Computed values

With PBE0@PBE, we obtain for a freestanding sheet of B2NSb (under an in-plane biaxial strain of +0.75%) a computed VBM–CBM gap of 1.59 eV.
With HISS, we obtain for ordered SnS0.25Se1.5Te0.25 (No. 156) a DOS within ~0.4 eV of E_F of 0.095 states/eV per atom.
With DFT-r2SCAN, we obtain for Ni3ZnLa4O10 (No. 2) a net magnetic moment μ of 0.22 μB per atom.
With SevenNet-0 (machine-learned potential), we obtain for Al5Co (No. 189) a compression modulus of 115 GPa.
Calculations on RuLaSi2 (No. 63) with DFT-PBEsol yield a heat of formation of -0.86 eV per atom.
Calculations on Bi3Al2Ga (No. 156) with DFT-PBEsol yield a compression modulus of 43 GPa.
As measured, Mg2GeO4 (Fd-3m) at ambient pressure has a volume of 10.01 Å³/atom (diffraction). With SevenNet-l3i5+D3(BJ) (machine-learned potential), we obtain for Mg2GeO4 (No. 139) (at 16 GPa) a mean atomic volume of 9.6 Å³/atom.
Calculations on Pb2W2S3Se5 (P3m1) with r2SCAN+rVV10 yield a DOS within ~0.4 eV of E_F of 0.497 states/eV per atom.
With DFT-HSE06, we obtain for AlB4N5 (I-4) (+3% uniaxial strain along [001], other dimensions held) a mean NN distance of 1.603 angstrom, a shortest N–neighbor distance in the first coordination shell of 1.571 angstrom and a longest N bond length in the first coordination shell of 1.632 angstrom.
Calculations on PdV7 (No. 139) with DFT-r2SCAN yield a DOS within ~0.2 eV of E_F of 0.829 states/eV per atom.
Calculations on AuBa2LiAs2 (No. 187) with DFT-HSE06 (remark: doubtful: it includes the strain energy of another functional's geometry) yield a heat of formation of -1.09 eV per atom.
Calculations on Sr4Rh2Au2CN (I4/mmm) with DFT-HSE06 yield a computed VBM–CBM gap of 0.00 eV.
Calculations on Pb2NiBa (No. 63) with DFT-PBEsol yield a lowest zone-center optical phonon frequency (negative if imaginary) of 22.56 cm^-1.
With DFT-r2SCAN, we obtain for Cu6TaTi2 (No. 191) (at 3 GPa) a mean atomic volume of 13.0 Å³/atom.
With WC, we obtain for Y3Ru2Al (P4/mmm) a DOS within ~0.2 eV of E_F of 0.533 states/eV per atom.
Calculations on AuSrSi2 (No. 63) with DFT-PBEsol yield a heat of formation of -0.52 eV per atom.
With DFT-PBEsol, we obtain for a freestanding sheet of ordered GeSe0.5Te0.5 (under an in-plane biaxial strain of -0.75%) a lowest zone-center optical phonon frequency (negative if imaginary) of 60.20 cm^-1.
Calculations on rutile SnO2 (P42/mnm) (+1.5% shear strain between [110] and [001]) with DFT-PBEsol yield an energy difference ΔE with respect to the unstrained lattice of 0.629 meV/atom and a shear stress τ of 1.366 GPa.
Calculations on C2Cl4N3P (No. 63) (at 2 GPa) with rVV10 yield a computed direct band gap of 3.346 eV.
With DFT-r2SCAN, we obtain for Cu4AgCo3 (No. 10) a computed VBM–CBM gap of 0.00 eV.
Calculations on C46H44N6O2 (No. 2) with rVV10 yield a computed direct band gap of 0.831 eV.
With GW (G0W0 from HSE06), we obtain for Sc2GaAlN4 (I-4) a computed direct band gap of 4.419 eV.
With PBEsol+DMFT, we obtain for VWS4 (No. 160) a computed VBM–CBM gap of 0.00 eV.
With DFT-r2SCAN, we obtain for V5W3Pd4 (I4mm) (I4mm order with 33% unlike pairs) a heat of formation of -0.08 eV per atom.
Calculations on Pt3Mo (No. 47) with r2SCAN+SOC yield a DOS within ~0.2 eV of E_F of 0.694 states/eV per atom, a mean magnitude of the group velocity on the Fermi surface of 5.186 10⁵ m/s and a total energy with respect to the Pmmn structure of 30.27 meV/atom.
With HSE12, we obtain for ordered ScTe0.5S0.5 (No. 123) a mean atomic volume of 21.5 Å³/atom.
Calculations on ordered PbS0.625Se0.375 (No. 8) (Cm ordering, 42% unlike pairs) with SOGGA11 (remark: doubtful: it includes the strain energy of another functional's geometry) yield a heat of formation of -0.46 eV per atom.
Calculations on NbAl2Hf2N5 (No. 166) with optB86b-vdW yield a DOS within ~0.2 eV of E_F of 0.176 states/eV per atom.
Calculations on PdSrBr6 (No. 148) with DFT-PBEsol yield a mean atomic volume of 29.3 Å³/atom.
With PBEsol+DMFT, we obtain for β-NiZn (Pm-3m) a largest persistent d-electron local moment in the paramagnet of 0.069 μ_B, a largest instantaneous d-electron local moment of 0.900 μ_B and a m*/m_band of 1.295.
Calculations on ordered YTa0.5Nb0.5Sn (No. 115) with PET-MAD-S 1.6 (machine-learned potential) yield a heat of formation of -0.52 eV per atom.
With DFT-r2SCAN, we obtain for Ni2Pd2CoFe5 (No. 123) ((001)-plane biaxial strain: +2%, cell clamped out of plane) a DOS within ~0.2 eV of E_F of 0.668 states/eV per atom, an electron spin polarization in an energy window around E_F of -60.56 %, a maximum site-projected spin moment of 3.324 μ_B, an energy difference ΔE with respect to the unstrained lattice of 10.43 meV/atom and a mean in-plane stress (negative in compression) of 6.566 GPa.